Within GGA-PBE, NiRuSi4 (P4/mmm) is found to have a density of states within about 0.4 eV of the Fermi level of 0.337 states/eV per atom.

Within r2SCAN+D3(BJ), SnPtSe4 (P2/m) is found to have a density of states within about 0.4 eV of the Fermi level of 0.055 states/eV per atom.

Si4Ge3C (P-43m) was studied in GGA-PBEsol, where its density of states within about 0.4 eV of the Fermi level equals 0.105 states/eV per atom, its shear modulus (Hill average) equals 64.71 GPa, its Young's modulus (Hill average) equals 159.6 GPa, its energy of mixing from SiGe and SiC in the F-43m structure equals 257.5 meV/atom, its Poisson's ratio (Hill average) equals 0.233 and its Vickers hardness (empirical estimate) equals 9.772 GPa.

Within r²SCAN, the neutral La vacancy in cubic Laves phase Mg2La (24-atom cell) is found to have a density of states within about 0.4 eV of the Fermi level of 0.944 states/eV per atom.

Within optB88-vdW, Ga substituting for Si (site 4 of 6) in IrPdSi2 (Pmm2) (8.33% Ga) is found to have a density of states within about 0.4 eV of the Fermi level of 0.311 states/eV per atom.

NbWTi2O8 (Immm) was studied in r²SCAN, where its density of states within about 0.4 eV of the Fermi level equals 0.506 states/eV per atom.

Li4CaMgSi2 (R3m) was studied in GGA-PBEsol, where its density of states within about 0.4 eV of the Fermi level equals 0.188 states/eV per atom.

Sb substituting for S in PtSTe (P3m1) (11.1% Sb) was studied in PBE+D3(BJ) (remark: doubtful), where its density of states within about 0.4 eV of the Fermi level equals 0.284 states/eV per atom.

Ag4In7Bi (Amm2) was studied in r²SCAN (remark: doubtful), where its density of states within about 0.4 eV of the Fermi level equals 0.352 states/eV per atom.

Within GGA-PBEsol, ordered PbSi1.5Ge2.5 (C2) is found to have a density of states within about 0.4 eV of the Fermi level of 0.069 states/eV per atom.

Within GGA-PBE, a S dopant on a N site (site 2 of 2) in Ta5NbN3 (Cm) (1 in 9) is found to have a density of states within about 0.4 eV of the Fermi level of 0.458 states/eV per atom.

Experiment gives FeBr2 (P-3m1) an ordered moment of 4.2 μB (for Fe, 4.2 K). Within r²SCAN, CdI2-type FeBr2 (P-3m1) is found to have a density of states within about 0.4 eV of the Fermi level of 0.700 states/eV per atom, a spin polarisation near the Fermi level of -100 % and a largest spin moment on one atom of 3.487 μB.

TaTi2Si3C6 (P3m1) was studied in GGA-PBE (remark: doubtful), where its density of states within about 0.4 eV of the Fermi level equals 0.182 states/eV per atom.

Within LDA, Co4Ni2PtCu5 (Pmm2) is found to have a density of states within about 0.4 eV of the Fermi level of 1.037 states/eV per atom, a spin polarisation near the Fermi level of -56.69 % and a largest spin moment on one atom of 1.717 μB.

Within GGA-PBEsol, a Ba dopant on a Sr site in Sr2Sc2CAs2 (P-6m2) (1 in 8) is found to have a density of states within about 0.4 eV of the Fermi level of 0.397 states/eV per atom.

Within LAK, TaNbN (P31m) is found to have a density of states within about 0.4 eV of the Fermi level of 0.352 states/eV per atom.

Within r²SCAN, Ge substituting for Al in A15 Nb3Al (Pm-3n) (1 in 8) is found to have a density of states within about 0.4 eV of the Fermi level of 1.176 states/eV per atom.

Within rSCAN, neutral Sc on the Ge site in ScAuGe (P63mc) (36-atom cell) (remark: doubtful: the average over energy may be far from the value at the Fermi level itself, and can even change the other way) is found to have a density of states within about 0.4 eV of the Fermi level of 0.240 states/eV per atom.

An As dopant on a Ge site (next to 1 Ge and 3 Sn) in ordered Sn0.25Si0.25Ge0.5 (P3m1) (under +2% of biaxial strain in the (0001) plane, 25% As) was studied in GGA-PBE, where its density of states within about 0.4 eV of the Fermi level equals 0.340 states/eV per atom.

Within GGA-PBEsol, a Co dopant on a Pt site in Ir7Pt (Cmmm) (1 in 4) is found to have a density of states within about 0.4 eV of the Fermi level of 1.024 states/eV per atom, a spin polarisation near the Fermi level of 0.01 %, a net spin moment of the cell of 1.564 μB and a largest spin moment on one atom of 1.315 μB.

A Mn dopant on a Co site (6-fold site) in Co9S8 (Fm-3m) (1 in 18) was studied in r²SCAN, where its density of states within about 0.4 eV of the Fermi level equals 0.512 states/eV per atom.

Ni3Al4 (R-3m) was studied in r²SCAN, where its density of states within about 0.4 eV of the Fermi level equals 0.542 states/eV per atom.

Within GGA-PBEsol, the neutral Hf vacancy in ordered Hf0.5Zr0.5C (R-3m) (32-atom cell) is found to have a density of states within about 0.4 eV of the Fermi level of 0.292 states/eV per atom.

Within LDA, Mg substituting for In in InLiO (Cmmm) (under -0.8% of biaxial strain in the (110) plane (on the ordered crystal's own axes), 1 in 8) is found to have a density of states within about 0.4 eV of the Fermi level of 0.163 states/eV per atom.

Within r²SCAN, an Al dopant on a Si site in VPtSi (F-43m) (25% Al) (remark: doubtful) is found to have a density of states within about 0.4 eV of the Fermi level of 0.575 states/eV per atom, a spin polarisation near the Fermi level of 54.01 %, a net spin moment of the cell of 1.3 μB and a largest spin moment on one atom of 1.636 μB.

Experimentally, Ni (Fm-3m) has an ordered moment of 0.62 μB (for Ni, neutron scattering). Within r²SCAN, Ni is found to have a density of states within about 0.4 eV of the Fermi level of 1.167 states/eV per atom, a spin polarisation near the Fermi level of -76.41 % and a largest spin moment on one atom of 0.787 μB.

A (11-20) slab of NiAs-type ZrTe (3.7 Å film) was studied in GGA-PBEsol, where its density of states within about 0.4 eV of the Fermi level equals 1.261 states/eV per atom.

A two-dimensional crystal of WTiTe3Se was studied in r²SCAN, where its density of states within about 0.4 eV of the Fermi level equals 0.495 states/eV per atom.

Neutral Co on the Ti site (site 2 of 3) in Ti3CoAl4 (P3m1) (32-atom cell) was studied in GGA-PBEsol, where its density of states within about 0.4 eV of the Fermi level equals 0.902 states/eV per atom, its spin polarisation near the Fermi level equals -1.52 %, its net spin moment of the cell equals 1.589 μB and its largest spin moment on one atom equals 0.660 μB.

Zn substituting for Co in Co (Fm-3m) (1 in 27) was studied in GGA-PBEsol, where its density of states within about 0.4 eV of the Fermi level equals 1.113 states/eV per atom, its spin polarisation near the Fermi level equals -58.63 %, its net spin moment of the cell equals 40.62 μB and its largest spin moment on one atom equals 1.602 μB.

Within GGA-PBE, GeSiCSn (P3m1) is found to have a density of states within about 0.4 eV of the Fermi level of 0.160 states/eV per atom.

BaEuSi4 (P-3m1) was studied in GGA-PBE, where its density of states within about 0.4 eV of the Fermi level equals 0.733 states/eV per atom, its spin polarisation near the Fermi level equals 51.73 % and its largest spin moment on one atom equals 6.662 μB.